Task: estimate the r²SCAN+rVV10 result for a substitutional Br impurity at the Te site (Br_Te) (site 4 of 4) in Mo4SSe3Te4 (space group No. 156) (1 in 12).
Answer: lattice constant a 3.394 Å, lattice constant c 27.01 Å, mean distance from the doped site to its 3 nearest neighbours 2.607 Å and change in volume per atom -0.699 %

Q: What does HSE06 give for a free-standing 2D crystal of Ge3H?
A: The calculated smallest direct gap is 0.755 eV.

Q: What does PBE give for TaMoN2 (space group P-3m1)?
A: The density of states within about 0.2 eV of the Fermi level is 0.389 states/eV per atom and the mean Fermi velocity is 6.198 10⁵ m/s.

Q: What does r²SCAN give for the (010) surface plane of CN2Ta3 (space group No. 38) (18.4 Å film)?
A: The work function is 4.5 eV.

Task: estimate the PBEsol result for a neutral N vacancy (site 2 of 3) in Hf4ZrN5 (space group R-3m) (40-atom cell, from the pure elements) (remark: doubtful).
Answer: defect formation energy 3.5 eV

Q: What does vdW-DF-cx give for Bi substituting for V in HfVTe4 (space group P2/m) (1 in 4) (remark: doubtful: it includes the strain energy of another functional's geometry)?
A: The substitution energy is 1.2 eV.

Task: estimate the PBE result for a free-standing 2D crystal of Bi2O4Sr.
Answer: electron affinity 1.9 eV

Q: What does HSE06@PBE give for the (10-10) surface plane of hexagonal gallium mononitride (5.5 Å film)?
A: The electron affinity is 3.5 eV.
Measurements on it find an electron affinity of 4.06 eV ((10-10) face, scanning tunnelling spectroscopy in vacuum).

Q: What does LDA give for BiBr3 (space group C2/m)?
A: The volume is 32 Å³/atom.
Measurements on it find a volume of 36.37 Å³/atom (diffraction).

Q: What does PET-OMAD-S (machine-learned potential) give for a substitutional Sb impurity at the Hf site (Sb_Hf) in a sheet of ordered Hf0.5Ti0.5Se2 (1 in 6)?
A: The substitution energy is 3.6 eV.

Task: estimate the r²SCAN+D3(BJ) result for neutral interstitial Se (Se_i) in SSeSn (space group No. 109) (24-atom cell, from the pure elements) (remark: doubtful: it includes the strain energy of another functional's geometry).
Answer: defect formation energy 1.6 eV

Q: What does PBEsol give for a substitutional S impurity at the As site (S_As) in ordered InP0.5As0.5 (space group No. 21) (under +1% of biaxial strain in the (110) plane ({100} on the underlying cubic axes), 1 in 8)?
A: The calculated gap between filled and empty levels is 0.000 eV.